Formula	Space group	System	Method	Remark	Calculated band gap [eV]	lab value
Ca$_2$IrRhO$_6$	C2/m	-	rSCAN	-	0.0	-
thortveitite-type Sc2Ge2O7	C2/m	-	r2SCAN+D3(BJ)-ATM	-	5.1	-
Mo$_2$GaC(11$\bar{2}$0)	R3m	9.0 Å thin film	r2SCAN+D3(BJ)+SOC	-	0.0	bulk Mo2GaC (P63/mmc): band gap = 0 eV (a metal, no gap)
AgHg2AlS4	I-42m	(100) surface, 14.4 Å film	DFT-HSE06	-	2.0	-
Y$_5$GeTe$_4$(001)	I4/m	9.0 Å thin film	DFT (LDA)	-	0.0	-
Ru$_2$CoNiAl$_4$(100)	I4/mmm	10.4 Å thin film	rev-vdW-DF2	-	0.0	-
CsRbIn2O2	Cm	-	DFT (LDA)	-	0.7	-
PbMnBr$_4$	P2/m	2D sheet, 1L	HISS	-	4.2	-
CrB-type NbB(100)	-	6.6 Å thin film	DFT-HSE06	-	0.0	bulk NbB (Cmcm): band gap = 0 eV (a metal, no gap)
stannite Cu2HgSiTe4	I-42m	(100) surface, 9.1 Å film	DFT-HSE06	-	0.5	-
D022 MoNi$_3$(100)	-	7.1 Å thin film	DFT-r2SCAN	-	0.0	-
U$_2$Ni$_3$Al(10$\bar{1}$0)	P6$_3$/mmc	4.5 Å thin film	DFT-r2SCAN	-	0.0	-
Ti3Ir2CuGaAl2	Amm2	-	DFT-HSE06	-	0.0	-
BaH2TeO2F4	Pmn21	-	DFT-HSE06	-	6.5	optical gap = 5.9 eV
AlGeTe$_3$	P$\bar{3}$1m	2D sheet, 1L	HISS	-	2.2	-
Hf10Ga6N	P-31m	(10-11) surface, 8.7 Å film	DFT-PBEsol	-	0.0	-
Rb$_5$AuO$_2$Te	P4/mmm	-	DFT-HSE06	-	2.4	-
YTaN2	R-3m	(10-10) surface, 4.6 Å film	DFT-PBEsol	-	0.0	-
InClBr2	C2	sheet, 1 layer	DFT (LDA)	-	3.1	-
Mn$_2$GeO$_4$(010)	Pbam	4.6 Å thin film	PBEsol+DMFT	not the ground state	2.7	-
B$_4$CO$_4$(110)	I$\bar{4}$	8.1 Å thin film	GW (G0W0@r2SCAN)	-	7.2	-
InSnSb	P3m1	-	SOGGA11	-	0.0	-
HfZr$_3$Ti$_2$N$_4$	Cm	-	r2SCAN+rVV10	-	0.0	-
ZrMoO$_4$(110)	I4$_1$/amd	8.8 Å thin film	DFT-HSE06	-	2.5	-
Ta$_3$Mo$_5$(100)	I4mm	4.5 Å thin film	DFT-PBEsol	-	0.0	-
tetragonal Heusler MnRh$_2$Sb(100)	-	8.2 Å thin film	DFT-HSE06	-	0.0	-
Ca2Mg4Zn	R-3m	-	DFT (LDA)	-	0.0	-
MnFe$_2$Co$_3$(010)	Cmmm	6.0 Å thin film	DFT-HSE06	-	0.0	-
ZnSb$_2$	P2$_1$/c	-	DFT-HSE06	-	0.9	-
TaTe5	Cmcm	sheet, 1 layer	HSE06+D3(BJ)	-	0.0	-
Ti$_3$Ru	P4/mmm	-	rVV10	-	0.0	-
Be2SnSiSb3As	P1	-	DFT-HSE06	-	0.6	-